At the DFT (PBE) level, Mn3Co20P6 (Fm-3m) shows a volume of 11.4 Å³ per atom.
At the r2SCAN meta-GGA level, LiMnGaF₆ (lithium manganese gallium fluoride) (P321, #150) shows a magnetic moment of 0.56 μB per atom.
At the GW (G0W0@PBE) level, ordered Ge₀.₁₂₅Si₀.₈₇₅ (P-4m2, #115) (under biaxial strain of -3% in the (001) plane) shows a theoretical smallest direct gap of 1.264 eV.
At the DFT (PBE) level, rutile VO₂ shows a density of states within about 0.2 eV of the Fermi level of 0.514 states/eV per atom, a spin polarisation near the Fermi level of 96.47 % and a largest spin moment on one atom of 0.839 μB.
At the DFT (PBEsol) level, ScIn₂GaO₆ (scandium indium gallium oxide) (R3, #146) (under biaxial strain of -3% in the (10-10) plane) shows a volume of 11.3 Å³ per atom.
At the DFT-LDA level, ordered PbSe₀.₁₂₅Te₀.₈₇₅ (C2/m, #12) (+0.8% axial strain in the [010] direction) shows a volume of 31.5 Å³ per atom.
According to DFT (PBE), Ti4PtSi3 (Pm) (+3% uniaxial strain along [001], other dimensions held) has a mean distance to the nearest neighbour of 2.521 Å, a shortest distance from Pt to its first shell of neighbours of 2.439 Å and a longest distance from Pt to its first shell of neighbours of 2.865 Å.
According to DFT-LDA, SnSb (tin antimonide) (P-6m2, #187) (remark: doubtful: it includes the strain energy of another functional's geometry) has a formation energy of 0.12 eV per atom.
According to revPBE+D3(BJ), Ga4Sn3Pb (I-42m) (at 1 GPa) (remark: doubtful) has a density of states within about 0.2 eV of the Fermi level of 0.481 states/eV per atom.
At the DFT (PBEsol) level, cubic ScK₃F₆ (Fm-3m, #225) shows a theoretical band gap of 6.30 eV.
Experimentally, CsPbI3 (Pnma) has a formation enthalpy of -538.9 kJ/mol (solution calorimetry in DMSO). At the DFT (PBE) level, CsPbI₃ (cesium lead iodide) (P4/mbm, #127) (remark: doubtful: it includes the strain energy of another functional's geometry) shows a formation energy of -1.15 eV per atom.
At the PET-OMat-S (machine-learned potential) level, HfSrSb₂Se₂ (P4mm, #99) (cell parameters taken from SrHfSb₂Te₂) shows a lowest optical phonon at the zone centre (negative if imaginary) of -68.00 cm⁻¹.
According to DFT-LDA, Sc₂LuAlO₆ (scandium lutetium aluminum oxide) (P-6m2, #187) (pressure: 16 GPa) has a volume of 10.8 Å³ per atom.
According to DFT (PBE), Sc₂Cr₁₇C₂ (scandium chromium carbide) (C2/m, #12) has a magnetic moment of 0.00 μB per atom.
According to DFT (PBEsol), Zn₃CdSe₃Te (Cm, #8) (-3.6% axial strain in the [010] direction) has a lattice constant a of 15.53 Å, a lattice constant b of 3.969 Å, a lattice constant c of 7.266 Å, a density of 5.640 g/cm³, a mean distance to the nearest neighbour of 2.488 Å and a shortest distance from Se to its first shell of neighbours of 2.443 Å.
At the PW91 level, Ti₂Au₂Rb₂PN₃ (Fmm2, #42) shows a formation energy of -0.57 eV per atom.
According to r2SCAN meta-GGA, Al₃P₂As (Cm, #8) (cell parameters taken from Ga₃P₂As) has a theoretical band gap of 2.16 eV.
According to vdW-DF-cx, MoWS₂Se₂ (Pm, #6) (under biaxial strain of -1.5% in the (001) plane) (remark: doubtful) has an electron effective mass of 0.50 electron masses.
According to r2SCAN meta-GGA, SnPbSTe (Pmm2, #25) (under biaxial strain of +3% in the (001) plane) has a longest distance from Pb to its first shell of neighbours of 3.210 Å and a strain normal to the (001) plane of -2.373 %.
In the lab, Zn3P2O8 (monoclinic) shows a formation enthalpy of -2900 kJ/mol, or -2.312 eV/atom. At the MACE-MPA-0 (machine-learned potential) level, Zn3P2O8 (C2/c) shows a formation energy of -2.11 eV per atom.
At the DFT-LDA level, IrPdSi₂ (iridium palladium silicide) (Pmn2₁, #31) (remark: doubtful: it includes the strain energy of another functional's geometry) shows a formation energy of -0.68 eV per atom.
At the r2SCAN meta-GGA level, Hf₃NbC₄ (hafnium niobium carbide) (Pm-3m, #221) (pressure: 4 GPa) shows a volume of 12.0 Å³ per atom.
As measured, unstrained GaN (F-43m) has a highest zone-centre phonon of 552 cm⁻¹. According to DFT (PBE), zinc-blende GaN (F-43m) (+2.25% uniaxial strain along [111]) (remark: without LO-TO splitting) has a highest zone-center phonon of 508 cm⁻¹.
According to DFT (PBEsol), FeMoPBi (P3m1) (+3.38% shear strain between [0001] and [1-100]) has a magnetic moment of 0.33 μB per atom.
At the PW91 level, intermetallic PtFe₃ (P4/mmm, #123) (cell parameters taken from MnFe₃) shows a theoretical band gap of 0.00 eV.
At the DFT-LDA level, NbWMo₂S₈ (niobium tungsten molybdenum sulfide) (Cm, #8) (pressure: 1.5 GPa) (remark: doubtful) shows a density of states within about 0.4 eV of the Fermi level of 0.239 states/eV per atom.
According to SevenNet-0 (machine-learned potential), AuAlTe2 (P3m1) has a lowest optical phonon at the zone centre (negative if imaginary) of 33.79 cm⁻¹.
According to r2SCAN+SOC, HgMg₂SeTe₂ (I-4m2, #119) has a volume of 31.5 Å³ per atom.
According to DFT (PBE), VW₄N₅ (vanadium tungsten nitride) (P-6m2, #187) (under biaxial strain of -2.25% in the (0001) plane) has a theoretical band gap of 0.00 eV.
At the PET-OMat-S (machine-learned potential) level, NbSi7C8 (P3m1) shows a lowest optical phonon at the zone centre (negative if imaginary) of -52.02 cm⁻¹.
When AgCd (Pm-3m) is measured, the volume is 18.46 Å³/atom (diffraction). According to DFT (PBEsol), intermetallic AgCd (Pm-3m, #221) has a volume of 18.2 Å³ per atom.
At the DFT (PBE) level, Sc₄InAl₂N₇ (scandium indium aluminum nitride) (R3m, #160) (+0.75% axial strain in the [1-100] direction) shows a lattice constant a of 3.160 Å, a lattice constant c of 53.32 Å, a density of 4.850 g/cm³, a mean distance to the nearest neighbour of 2.191 Å, a shortest distance from N to its first shell of neighbours of 2.132 Å and a longest distance from N to its first shell of neighbours of 2.312 Å.